Calculated properties

Compound  Symmetry  System  Method  Remark  Result  experiment
Ba3 Nb2 O9 Sr1  P$\bar{3}$m1  Sc substituting for Ba (Sc$_\text{Ba}$) (12-fold site), 1-in-9 replacement  HSE06  -  calculated largest energy gap near the Fermi level 4.001 eV; calculated energy separation between the highest filled and lowest empty states 0.000 eV  -
Cu2ZnSnSe4  I-42m  -  PBEsol  -  calculated energy separation between the highest filled and lowest empty states 0.000 eV; calculated largest energy gap near the Fermi level 0.389 eV  Cu2ZnSnSe4 (I-4): band gap = 1.0 eV
ordered Si$_{0.5}$Ge$_{0.5}$  P$\bar{6}$m2  As substituting for Ge (As$_\text{Ge}$) (site 1 of 3), 1-in-24 replacement  HSE06  doubtful  total spin moment m$_s$ of the cell 0.500 Bohr magnetons; maximum site-projected spin moment 0.009 Bohr magnetons  -
Al1 Ca1 Ga1 S4  C2/c  Co substituting for Ga (Co$_\text{Ga}$), 1-in-6 replacement  r²SCAN  -  total spin moment m$_s$ of the cell 4 Bohr magnetons; maximum site-projected spin moment 2.574 Bohr magnetons  -
Al5 Pt1 Ti1  P4/mmm  -  r²SCAN  -  density of states within about 0.4 eV of the Fermi energy 0.440 states/eV per atom  -
Au1 Mg4 Pd1 Pt2 (10$\bar{1}$0)  R$\bar{3}$m  film thickness 5.2 Å  PET-OMat-S (machine-learned potential)  -  surface formation energy 1.17 J/m^2  -
Ca1 O3 Pt1  P6$_3$22  -  PBEsol  -  single-crystal elastic constant C44 45.00 GPa; highest Γ-point phonon frequency of the simulation cell 622.1 cm⁻¹; VRH Poisson's ratio 0.312; longitudinal wave speed c$_L$ in a polycrystal 4.898 km s⁻¹; shear sound speed (polycrystalline) 2.562 km s⁻¹; θ$_D$ from the mean sound velocity 357.7 K  -
Al1 Au1 Ti1 (11$\bar{2}$0)  P6$_3$/mmc  film thickness 4.4 Å  PBEsol  -  density of states within about 0.2 eV of the Fermi energy 1.248 states/eV per atom  -